DFT results

Al1 N4 Sc3 (Cmmm), uniaxially strained by -1% along [001] / LDA / volume: 10.2 Å³/atom
In3Al5N8 (P3m1) / PET-OMAD-S+D3(BJ) (machine-learned potential) / volume: 12.1 Å³/atom
ilmenite-type MnSnO3, uniaxially strained by +1.5% along [1-100] / rigid-ion Morse (force field) / volume: 12.2 Å³/atom; vs lab value: unstrained MnSnO3 (R-3): volume = 12.02 Å³/atom (diffraction)
C1 N2 Nb1 Ti2 (Immm) / PET-MAD-S 1.6 (machine-learned potential) / volume: 10.2 Å³/atom
Cd1 O2 Zn1 (P3m1), biaxial ε_∥ = +2%, (0001) plane / PBE / volume: 14.8 Å³/atom
β-Ag2Te / r²SCAN / volume: 23.0 Å³/atom; vs lab value: volume = 22.61 Å³/atom (diffraction)
Suzuki-type Na6CdCl8 / r2SCAN+D3(BJ) / volume: 22.8 Å³/atom
Pb1 Se8 Ta2 Ti1 (Cm) / PBE / volume: 28.1 Å³/atom